First-principles data

AgBaOS (C2/m, No. 12)
functional: hybrid DFT (HSE06)
magnetization M: 0.0 μ_B/atom

BaAg2SnSe4 (I222)
functional: DFT (r2SCAN)
density: 5.71 g/cm^3
formation energy with respect to competing phases: -33 meV/atom
cohesive energy: 3.52 eV atom⁻¹
lab value: density 5.941 g/cm³ (orthorhombic, calculated from X-ray cell)

PdGeI6 (R3, No. 146)
functional: rev-vdW-DF2
volume: 35 Å³ per atom

NiMnH2F6 (P2_1/c, No. 14)
functional: r2SCAN+U
mean linear CTE at 300 K (r2SCAN+U, full QHA): 24.4 ppm/°C
fraction of the positive contribution to thermal expansion canceled by modes with negative Grüneisen parameters at 300 K (r2SCAN+U): 5 %

Na2CeI6 (R-3)
functional: hybrid DFT (HSE06)
calculated band-gap energy: 1.9 eV

BeNa2Ge3 (Pmm2, No. 25)
functional: r2SCAN+rVV10
volume: 21 Å³ per atom

PdMn2Ba6Te3O18 (Immm, No. 71)
functional: r2SCAN+U
volume: 14 Å³ per atom

MnAs2O7 (P-1, No. 2)
functional: r2SCAN+U
E_f: -1.5 eV atom⁻¹

GaSrSiH (P3m1, No. 156)
functional: DFT (r2SCAN)
volume: 19 Å³ per atom
lab value: volume 19.00 Å³/atom (diffraction)

BeOsV5Si (Pmm2, No. 25)
functional: DFT (r2SCAN)
volume: 12 Å³ per atom

MnLu2O4 (Fd-3m, No. 227)
functional: DFT (r2SCAN)
largest local moment: 4.14 Bohr magnetons
net magnetization: 0.00 T
energy of the lowest non-ferromagnetic order relative to the ferromagnetic state: -5 meV per magnetic atom

UCo3 (Pm-3m)
functional: DFT (r2SCAN)
calculated band-gap energy: 0.0 eV

TiCr2 (R-3m)
functional: DFT (r2SCAN)
density: 6.35 g/cm^3
formation energy with respect to competing phases: 95 meV/atom
cohesive energy: 3.79 eV atom⁻¹
total DOS at the Fermi energy: 0.53 per eV per atom

Sr2Sn(OH)8 (P21/c)
functional: an optimally tuned hybrid (PBE-based)
SR exact-exchange weight from optimal tuning: 35.5 %
⟨r²⟩ − ⟨r⟩² of the Wannier function used for tuning: 1.00 Å²

elpasolite CoKRb2F6, NSP calculation
functional: r2SCAN+U
volume: 16 Å³ per atom

Nb2HfBr6 (P1, No. 1), NSP calculation
functional: r2SCAN+D4
density: 5.87 g/cm^3

Mn2CaO4 (Fddd, No. 70)
functional: hybrid DFT (HSE06)
E_f: -2.3 eV atom⁻¹

BaTlI3 (Pnma, No. 62)
functional: r2SCAN+rVV10
volume: 43 Å³ per atom

VFeCoO4 (Imma, No. 74)
functional: DFT (r2SCAN)
remark: the magnetic order is undecided
largest local moment: 3.77 Bohr magnetons
net magnetization: 0.00 T
unsigned degree of spin polarisation at EF: 100 %

Cu3K5Br9 (I4mm, No. 107)
functional: r2SCAN+rVV10
calculated band-gap energy: 0.2 eV

SbSeI (C2/m, No. 12)
functional: diffusion Monte Carlo on cohesion (with LDA's fixed nodes)
DMC cohesive energy: 2.47 eV atom⁻¹

CuTi (Pmma, No. 51)
functional: DFT-PBE
E_f: -0.1 eV atom⁻¹
lab value: CuTi (P4/nmm): formation enthalpy -22.2 kJ/mol (powder, calorimetry)

CoSc3C4 (Immm, No. 71)
functional: DFT-PBE
magnetization M: 0.0 μ_B/atom

Li2CrO3 (C2/m)
functional: r2SCAN+U
volume: 8 Å³ per atom